r²SCAN+U gives Mo2O8RbV [P-3m1, #164] a density of 3.60 g/cm³ and an energy above competing phases of 1 meV/atom.
r²SCAN+rVV10 predicts that AsBiKRb [P2_12_12_1, #19] has a volume of 37.4 Å³/atom.
DFT (r2SCAN) predicts that Be5ZnZr3 [P-62m, #189] has a volume of 14.2 Å³/atom.
DFT (r2SCAN) predicts that Fe2LiO6Sb [Pmn2_1, #31] has a computed band gap of 1.85 eV.
hybrid DFT (HSE06) gives Cs2F5Pd [P4/mmm, #123] a formation energy of -2.25 eV/atom.
DFT (r2SCAN) gives Fe2Li11N7 [P1, #1] a formation energy of -0.51 eV/atom.
DD-r²SCANH with spin-orbit coupling gives BBr3FrH [Pnma, #62] an excess of the least direct gap over the band gap by DD-r2SCANH of 0.06 eV.
r²SCAN+rVV10 predicts that NiBr2 [R-3m] has a largest atomic moment of 1.53 μB, a magnetisation of 0.00 T and a lead of parallel spins over the best other order of -5 meV per magnetic atom. When it is measured, the ordered moment is 2 μB (CdCl2 type, for Ni).
DFT (r2SCAN) predicts that ILi5O6 [C2/m, #12] has a volume of 8.9 Å³/atom.
r²SCAN+rVV10 predicts that GeSSe [Pmm2, #25] has a volume of 24.3 Å³/atom.
r²SCAN+U gives Fe2LuO4 [P1, #1] a formation energy of -2.40 eV/atom.
hybrid DFT (HSE06) predicts that CuF2H2O2Zn [Fdd2, #43] has a computed least direct gap of 3.94 eV.
DFT (r2SCAN) predicts that Li2N2Si [P-3m1, #164] has a volume of 7.9 Å³/atom.
r²SCAN+U predicts that CsFeO8Ru2 [C2/m, #12] (remark: the magnetic order is undecided) has a magnetic moment of 0.00 μB/atom.
DFT (r2SCAN) gives Fe2La2NP2 [C2/m, #12] a volume of 17.5 Å³/atom.
r²SCAN+U gives MgMoO4 [P3121] a density of 2.57 g/cm³.
r²SCAN+rVV10 predicts that KSe [P-62m] has a magnetic moment of 0.00 μB/atom.
HSEsol predicts that BaMgOTe [P6_3mc, #186] has a volume of 26.5 Å³/atom.
G0W0 with spin-orbit coupling gives Ba2BiTaO6 [R-3] a computed band gap of 3.31 eV. Measurements on Ba2BiTaO6 (R-3) find a band gap of 3.2 eV (film, 40 nm, optical absorption).
DFT (r2SCAN) predicts that SrIr3Be2 [P6/mmm] has a density of 12.76 g/cm³, a cohesive energy of 5.56 eV/atom and a states at Fermi level of 0.51 per eV per atom.
DFT (PBE) predicts that Ta3RuB4 [Immm] has a density of 12.19 g/cm³, a cohesive energy of 7.54 eV/atom and a states at Fermi level of 0.34 per eV per atom.
DFT (r2SCAN) gives Ba2CuO6Os [I4/mmm, #139] a largest atomic moment of 0.78 μB, a magnetisation of 0.22 T, a size of the spin polarisation at Fermi level of 70 % and a lead of parallel spins over the best other order of 4 meV per magnetic atom.
HSEsol gives Mg2Se4Si [I-42m, #121] a computed least direct gap of 3.89 eV, a density of 3.53 g/cm³ and an energy above competing phases of 55 meV/atom.
DFT (r2SCAN) gives Cl5NTc2 [Cmcm, #63] a formation energy of -0.81 eV/atom.